Co2Ru2O7 [Fd-3m] was studied in DFT (r2SCAN), where its largest spin moment on one atom equals 2.770 μB.
Within DFT (PBE), orthorhombic RuCo₆ [Cmcm] is found to have a magnetic moment of 1.29 μB per atom.
trigonal GeBi₄Te₇ [P3̄m1] (-0.75% [11̄00] uniaxial strain) was studied in HSE06@PBE, where its calculated band gap equals 0.69 eV. Experiment gives unstrained GeBi4Te7 (layered, alternating Bi2Te3 quintuple and GeBi2Te4 septuple layers, PbBi4Te7 type, P-3m1) a band gap of 0.17 eV (single crystal, 23 K, ARPES).
monoclinic AuGaO₃ [C2/c] was studied in WC (remark: doubtful), where its hole mass (harmonic mean over directions) equals 1.019 m_e.
Within GFN1-xTB (tight binding), Nb [Fm-3m] is found to have a volume of 19.2 Å³ per atom. Experimentally, Nb (Im-3m) has a volume of 18.56 Å³/atom (diffraction).
rhombohedral B₂Al₃P₄As [R3m] was studied in DFT (PBEsol) (remark: doubtful: the gap is so narrow that the bands may be inverted), where its electron effective mass equals 0.34 electron masses.
Within DFT (PBE), tetragonal In₅PAs₄ [I4̄m2] (+4.5% biaxial strain parallel to (001)) is found to have an energy relative to the unstrained cell of 23.54 meV/atom and a mean in-plane stress, positive in tension of 2.786 GPa.
Within DFT (PBEsol), rhombohedral Au₄InSb [R3] is found to have a volume of 19.7 Å³ per atom.